{"compound": "Ca5SnS6", "space_group": "P-3m1", "system": "interstitial H", "method": "the study of a defect (r²SCAN, against HSE06's band edges)", "defect's formation energy in mid-gap, under the growth that favours it [eV]": 1.88}
{"compound": "tetragonal PtPd₂Nb", "space_group": "I4/mmm", "method": "r²SCAN with the RPA's correction", "mean energy of a set of vacancies with the RPA's correction [eV]": 2.16}
{"compound": "cadmium telluride (CdTe)", "observed": "density 5.85 g/cm³ (300 K), cohesive energy 2.06 eV per atom (heats of formation)", "method": "r²SCAN+rVV10", "density [g/cm³]": 5.72, "energy above competing phases [meV/atom]": -292, "cohesive energy [eV/atom]": 2.42}
{"compound": "orthorhombic SnAg₄Pd₂", "space_group": "Cmmm", "method": "r²SCAN+rVV10", "shear modulus [GPa]": 36, "Young's modulus [GPa]": 98}
{"compound": "ScWN3", "space_group": "I4/m", "method": "hybrid DFT (HSE06)", "theoretical band gap [eV]": 2.22}
{"compound": "TiW7Si13N28", "space_group": "R3", "method": "DFT (r2SCAN)", "shear modulus [GPa]": 71, "Young's modulus [GPa]": 174}
{"compound": "rhombohedral gadolinium iodide (GdI₃)", "space_group": "R3̄", "observed": "formation enthalpy -594 kJ/mol (298 K)", "method": "r²SCAN+rVV10", "energy of formation [eV/atom]": -1.59}
{"compound": "tetragonal GaInN₂", "space_group": "P4̄m2", "observed": "In0.5Ga0.5N (alloy, wurtzite, P63mc): band gap 1.75 eV (film, 295 K, optical absorption)", "method": "hybrid DFT (HSE06)", "theoretical band gap [eV]": 0.80}